Computed values

Within PBE, ZnO (zinc monoxide) [P4₂/mnm] (under an applied pressure of 3 GPa) is found to have a theoretical Eg (direct) of 0.945 eV. In experiments on ZnO (wurtzite, P63mc) at ambient pressure, the band gap is 3.37 eV (bulk). SiIrGe [P6₃/mmc] was studied in PBEsol, where its theoretical VBM–CBM gap equals 0.0 eV. Within r²SCAN, TiSi (titanium monosilicide) [Cmmm] (ε_biax = +1.6% in the (010) plane) is found to have a density of states within about 0.2 eV of the Fermi energy of 0.501 states/eV per atom, a ΔE vs. the undeformed cell of 4.616 meV/atom and an average in-plane normal stress (+ tensile, − compressive) of 2.629 GPa. Ti3SiC4 [P-43m] (on the lattice of Sn3SiC4) was studied in PBE, where its theoretical VBM–CBM gap equals 0.5 eV. Within SevenNet-0 (machine-learned potential), CrTaO₄ (chromium(III) tantalate) [I4₁md] (ε_biax = +1% in the (001) plane) is found to have a volume of 11 Å³/atom. Zn₃Mg₂O₅ [R-3m] was studied in LDA, where its volume equals 9 Å³/atom. Within MEAM (force field), Fe3Co [Cmmm] (+0.8% uniaxial strain along [100]) is found to have a volume of 12 Å³/atom. Cd2ZnSeTe2 [Imm2] (+3% biaxial strain in the (100) plane, other dimensions held) was studied in PBEsol (remark: doubtful: the gap is so narrow that the bands may be inverted), where its electron effective mass m* equals 0.04 mₑ. Within SCAN, rock-salt TiC [Fm-3m] is found to have a volume of 10 Å³/atom. When it is measured, the volume is 10.13 Å³/atom (diffraction). A sheet of SnTiS₄ was studied in PBE, where its IP equals 6.4 eV. Si₃Ge₅ [P-43m] was studied in PBEsol, where its ρ_calc equals 4.296 g/cc, its nearest-neighbor distance averaged over all atoms equals 2.408 Å, its lattice parameter along the a axis equals 5.571 Å and its avg. NN distance at the Ge site (4 neighbors) equals 2.418 Å. Al₂GaBN₄ [P-6m2] was studied in PBE+D3(BJ), where its electron effective mass m* equals 0.29 mₑ.